Simulation summary

CoCu (#187) was studied in EAM (force field), where its bulk modulus equals 141 GPa. Within PET-OMat-S+D3(BJ) (machine-learned potential), ordered W₀.₂₅Mo₀.₇₅S₂ (#44) is found to have a bulk modulus of 60 GPa. InGa2AlS6 (R3) was studied in SevenNet-l3i5 (machine-learned potential), where its bulk modulus equals 74 GPa. ordered CdS₀.₇₅Te₀.₂₅ (#156) was studied in PBEsol+D3, where its bulk modulus equals 66 GPa. NaLaSn₂O₆ (#123) was studied in SevenNet-0 (machine-learned potential), where its bulk modulus equals 137 GPa. Within PET-OMat-S (machine-learned potential), ordered GaP₀.₅Sb₀.₅ (#115) is found to have a bulk modulus of 56 GPa. NaScNi₄Si₂ (#187) was studied in PET-OMat-S (machine-learned potential), where its bulk modulus equals 66 GPa. Within PET-OMat-S (machine-learned potential), Mo₃Te (#225) is found to have a bulk modulus of 176 GPa. Within PBEsol+D3, zinc-blende AlP (F-43m) is found to have a bulk modulus of 87 GPa. Experimentally, AlP (F-43m) has a bulk modulus of 95 GPa. TiWC₂ (#123) was studied in revPBE, where its bulk modulus equals 308 GPa. Within r²SCAN, wurtzite GaP is found to have a bulk modulus of 88 GPa. When GaP (F-43m) is measured, the bulk modulus is 89.3 GPa. Al4AsN3 (P-43m) was studied in MACE-MPA-0+D3(BJ) (machine-learned potential), where its bulk modulus equals 162 GPa. Within PET-MAD-S 1.6 (machine-learned potential), NbWMoSi6 (Fmm2) is found to have a bulk modulus of 180 GPa. PbAlAsSe (#123) was studied in PET-OMat-S (machine-learned potential), where its bulk modulus equals 56 GPa. In₂AlN₃ (#71) (on the lattice of Sc2AlN3) was studied in PBEsol, where its bulk modulus equals 288 GPa. γ-InSe was studied in PBE+D3(BJ), where its bulk modulus equals 27 GPa. Measurements on InSe (R3m) find a bulk modulus of 34.6 GPa (the Reuss average, a lower bound, from the elastic constants).